formula & symmetry & system & expt. & theory & average volume per atom [Å³/atom] \\
\hline
FeMnNiO4 & Imma, orthorhombic & -0.8% uniaxial strain along [100] & - & PBEsol & 9.8 \\
hcp Au & P6_3/mmc, hexagonal & -0.8% biaxial strain in the (11-20) plane & unstrained Au (P63/mmc): volume = 17.77 Å³/atom (diffraction) & PBE & 18.0 \\